Calculated properties

According to optB88-vdW, ordered InTe$_{0.5}$Se$_{0.5}$ (space group P4mm) has a C13 of 24.81 GPa, a C33 of 33.27 GPa, a C44 of 9.87 GPa, a Poisson's ratio ν$_{H}$ in the Hill approximation of 0.332, a longitudinal acoustic velocity (polycrystalline average) of 2.949 km s⁻¹ and an aggregate shear-wave velocity V$_{S}$ of 1.480 km s⁻¹.

At the DFT-PBEsol level, LaTiBiO6 (space group P312) shows a C33 of 144.7 GPa, a C44 of 52.54 GPa, a Poisson's ratio ν$_{H}$ in the Hill approximation of 0.340, a longitudinal acoustic velocity (polycrystalline average) of 5.445 km s⁻¹, an aggregate shear-wave velocity V$_{S}$ of 2.680 km s⁻¹ and a Debye temperature derived from elastic moduli of 370.3 K.

According to DFT (LDA), Na3RbAg2Bi2 (space group Pm) has a volume per atom of 28 Å³ per atom.

At the SevenNet-0+D3(BJ) (machine-learned potential) level, ThCdNAs (space group R$\bar{3}$m) (+0.75% uniaxial strain along [11-20]) shows a volume per atom of 20 Å³ per atom.

At the DFT-PBEsol level, LiBeP (space group P4/nmm) shows a m$_{h}$* (harmonic average over directions) of 0.354 m₀.

At the rVV10 level, MoSnPtS$_{6}$ (space group Cm) shows a volume per atom of 21 Å³ per atom.

According to r2SCAN+D4, ordered Bi$_{2}$Te$_{2}$Se$_{0.5}$S$_{0.5}$ (space group P2/m) has a m$_{h}$* (harmonic average over directions) of 0.233 m₀ and an alloy formation enthalpy from the R$\bar{3}$m parent compounds Bi$_{2}$Te$_{2}$Se and Bi$_{2}$Te$_{2}$S of 2.283 meV atom⁻¹.

According to PET-OMat-S (machine-learned potential), ordered PbSe$_{0.5}$Te$_{0.5}$ (space group P4/nmm) (+2.4% biaxial strain in the (001) plane) has a strain energy of 11.66 meV atom⁻¹ and an average in-plane stress (σ$_{xx}$ + σ$_{yy}$)/2 (tensile > 0) of 2.206 GPa.

At the DFT-r2SCAN level, aluminum tetraoxycarbide (space group Cmc2$_{1}$) (-1% uniaxial strain along [010]) shows a lowest zone-centre optic mode frequency (negative when imaginary) of 159.6 1/cm, a direction-averaged optical dielectric constant of 3.149 and an isotropically averaged refractive index n(λ → ∞) of 1.774. Measurements on unstrained Al4CO4 (orthorhombic) find a refractive index of 2.01 (at 589 nm, greatest principal value).

According to PET-OMat-S (machine-learned potential), ScAlSn (space group I4/mmm) has a formation energy of -0.4 eV atom⁻¹.

At the r2SCAN+D3(BJ) level, CdSnF$_{6}$ (space group P312) shows a volume per atom of 14 Å³ per atom. Experimentally, CdSnF6 (R-3) has a volume of 15.06 Å³/atom (diffraction).

At the DFT-r2SCAN level, ordered BeS$_{0.5}$Se$_{0.5}$ (space group I$\bar{4}$2d) shows an a-axis lattice constant of 5.015 Å, a c of 10.02 Å, a ρ of 3.400 g/cm3, a mean NN distance of 2.146 Å, a shortest Be–X distance (X in the first shell) of 2.120 Å and a longest Be bond length in the first coordination shell of 2.224 Å.

According to PBEsol+SOC, TaPt3 (space group Fmmm) has a computed electronic band gap of 0.0 eV.

At the MACE-MPA-0 (machine-learned potential) level, Hf$_{4}$Nb$_{4}$ZnIn (space group Cmmm) shows a formation energy of -0.1 eV atom⁻¹.

According to DFT-r2SCAN, ordered Cd$_{0.5}$Zn$_{0.5}$Te (space group R3m) has an a-axis lattice constant of 4.470 Å, a c of 22.08 Å, a ρ of 5.647 g/cm3, a mean NN distance of 2.697 Å, a shortest Te–X distance (X in the first shell) of 2.642 Å and a longest Te bond length in the first coordination shell of 2.826 Å.

According to PBE0, Fr$_{2}$MoCuI$_{6}$ (space group Fm$\bar{3}$m) (remark: not the ground state; doubtful: the step to a band edge, which was taken from another method's bands, may not hold here) has a computed electronic band gap of 2.1 eV.

According to DFT (LDA), rubidium silver bismuth chloride (space group Fm$\bar{3}$m) has a computed E$_{g}$ (direct) of 2.598 eV.

At the r2SCAN+D3(BJ) level, ZrMoS4 (space group Pm) (+1.5% biaxial strain in the (001) plane) shows a longest Mo bond length in the first coordination shell of 2.461 Å and a relative change in the (001) interplanar spacing of -0.978 %.

According to DFT (LDA), SrAuO2 (space group C2/m) has a volume per atom of 15 Å³ per atom.

According to DFT-HSE06, NaSbW2O8 (space group I-4) has a computed E$_{g}$ (direct) of 3.917 eV.

At the HISS level, wurtzite GaAs (space group P63mc) (+2.25% shear strain between [0001] and [11-20]) (remark: without LO-TO splitting) shows a highest phonon wavenumber at q = 0 (without LO–TO splitting) of 279 1/cm. In the lab, GaAs (P63mc) shows a highest zone-centre phonon of 267 cm⁻¹ (nanostructure, Raman scattering at room temperature).

According to DFT-r2SCAN, Pd$_{2}$GaSi (space group P4/mmm) has a ρ of 9.044 g/cm3, a mean NN distance of 2.612 Å, an a-axis lattice constant of 3.020 Å, a c of 6.255 Å and a mean distance d$_{avg}$ of the 13 nearest atoms from the Pd site of 2.781 Å.

At the DFT-r2SCAN level, In$_{2}$Al$_{3}$GaAs$_{4}$Sb$_{2}$ (space group Cm) shows a computed electronic band gap of 0.2 eV.

At the DFT (LDA) level, ordered MgBe$_{2}$S$_{1.5}$Se$_{1.5}$ (space group P3m1) shows a m$_{h}$* (harmonic average over directions) of 0.512 m₀.